{"formula": "ordered Hg0.5Zn0.5Te", "sg": "P-4m2", "case": "uniaxial strain ∥ [110]: -2.25%", "xc": "Stillinger-Weber (force field)", "V/N [Å3/atom]": 30.8}
{"formula": "BN", "sg": "Fm-3m", "experiment": "BN (F-43m): volume 5.91 Å³/atom (diffraction)", "xc": "GFN1-xTB (tight binding)", "V/N [Å3/atom]": 5.5}
{"formula": "In3Ga2AlP6", "sg": "C2", "case": "lattice parameters set to In3Ga2AlAs6 values", "xc": "HSEsol", "calculated band gap [eV]": 1.25}
{"formula": "ordered In0.5Ga0.25Al0.25P", "sg": "I-4", "xc": "PET-OMat-S (machine-learned potential)", "formation energy from the elements [eV per atom]": -0.38}
{"formula": "La2YLuO6", "sg": "P3m1", "xc": "SevenNet-0 (machine-learned potential)", "V/N [Å3/atom]": 15.0}
{"formula": "YB6", "sg": "Pm-3m", "experiment": "Young's modulus 383 GPa", "xc": "DFT-PBEsol", "mean density of states in a window of roughly ±0.2 eV centred on E_F [states/eV per atom]": 0.121, "modulus of rigidity (Hill average) [GPa]": 80.05, "VRH Young's modulus [GPa]": 208.8, "elastic constant C11 [GPa]": 472.1, "elastic constant C12 [GPa]": 30.79, "elastic constant C44 [GPa]": 34.03}
{"formula": "TiO2", "sg": "P6222", "experiment": "TiO2 (anatase, I41/amd): electron mass 1 m_e (single crystal)", "xc": "DFT-PBEsol", "electron effective mass [m_e]": 1.15}
{"formula": "chalcopyrite AgGaS2", "experiment": "electronic permittivity 5.7 (optical reflectivity), refractive index 2.4 (chalcopyrite, mid-infrared)", "xc": "DFT-r2SCAN", "orientationally averaged electronic relative permittivity ε_r,∞": 6.441, "isotropically averaged refractive index n(λ → ∞)": 2.538}
{"formula": "Ti4VCN4", "sg": "R3m", "case": "(0001)-plane biaxial strain: +1.5%", "xc": "DFT-PBE", "cell parameter a [Å]": 3.045, "length of lattice vector c [Å]": 36.31, "density [g/cc]": 5.304, "average nearest-neighbor distance [Å]": 2.125, "minimum first-shell distance around N [Å]": 2.102, "distance from N to its farthest first-shell neighbor [Å]": 2.162}
{"formula": "Au2PbPSb", "sg": "Amm2", "xc": "DFT-r2SCAN", "remark": "doubtful: it includes the strain energy of another functional's geometry", "formation energy from the elements [eV per atom]": 0.01}
{"formula": "tetragonal perovskite PbTiO3", "case": "(110)-plane biaxial strain: -1.2%", "experiment": "unstrained PbTiO3 (P4mm): volume 12.66 Å³/atom (90 K, diffraction)", "xc": "DFT-r2SCAN", "V/N [Å3/atom]": 13.0}
{"formula": "Ca2RuO4", "sg": "Cmce", "experiment": "Ca2RuO4 (Pbca): volume 12.69 Å³/atom (diffraction)", "xc": "MACE-MPA-0 (machine-learned potential)", "V/N [Å3/atom]": 12.7}
{"formula": "ordered Ta0.125Nb0.875N", "sg": "Fmm2", "xc": "MACE-MPA-0 (machine-learned potential)", "formation energy from the elements [eV per atom]": -1.09}
{"formula": "Mo2CrN3", "sg": "R-3", "xc": "DFT-PBEsol", "V/N [Å3/atom]": 9.2}
{"formula": "Cs2ClBr", "sg": "P4mm", "case": "-0.5% biaxial strain in the (001) plane", "xc": "DFT-PBE", "cell parameter a [Å]": 4.271, "length of lattice vector c [Å]": 25.85, "density [g/cc]": 4.026, "average nearest-neighbor distance [Å]": 3.696, "minimum first-shell distance around Br [Å]": 3.748, "distance from Br to its farthest first-shell neighbor [Å]": 3.752}
{"formula": "Ni3Si5Bi", "sg": "P3m1", "xc": "SevenNet-0 (machine-learned potential)", "V/N [Å3/atom]": 15.5}
{"formula": "Ti2NbN3", "sg": "P-3m1", "case": "(0001)-plane biaxial strain: +1.6%", "xc": "DFT-PBEsol", "mean density of states in a window of roughly ±0.2 eV centred on E_F [states/eV per atom]": 0.440, "energy relative to the unstrained structure [meV atom⁻¹]": 7.832, "average of the two in-plane principal stresses (tension taken as positive) [GPa]": 8.031}
{"formula": "simple cubic Si", "experiment": "Si (diamond, Fd-3m): density 2.34 g/cm³ (theoretical (fully dense))", "xc": "DFT-PBEsol", "density [g/cc]": 2.946, "average nearest-neighbor distance [Å]": 2.511, "cell parameter a [Å]": 2.511, "⟨d⟩ from the Si site to its 6 NNs [Å]": 2.511}
{"formula": "BaSr2Hf3O9", "sg": "P4/mmm", "xc": "MACE-MPA-0 (machine-learned potential)", "V/N [Å3/atom]": 14.4}
{"formula": "Si5C3Ge2", "sg": "I-4m2", "case": "(001)-plane biaxial strain: -0.8%", "xc": "SevenNet-l3i5 (machine-learned potential)", "remark": "doubtful: it relaxed to a cell whose proportions differ from the given one's by over 8%", "V/N [Å3/atom]": 14.2}
{"formula": "HfTi2W3N6", "sg": "P3m1", "case": "(0001)-plane biaxial strain: +2%", "xc": "DFT-r2SCAN", "mean density of states in a window of roughly ±0.4 eV centred on E_F [states/eV per atom]": 0.385, "energy relative to the unstrained structure [meV atom⁻¹]": 14.81, "average of the two in-plane principal stresses (tension taken as positive) [GPa]": 11.38}
{"formula": "WSiC2", "sg": "Cm", "xc": "DFT-PBEsol", "formation energy from the elements [eV per atom]": 0.32}
{"formula": "Ni2Au2In3Sn3", "sg": "P3m1", "case": "+0.8% biaxial strain in the (10-10) plane", "xc": "rSCAN", "calculated band gap [eV]": 0.00}
{"formula": "Pb2SnTiO6", "sg": "P4/mmm", "case": "at 4 GPa", "xc": "DFT-PBEsol", "ΔV/V_0 [%]": -2.148}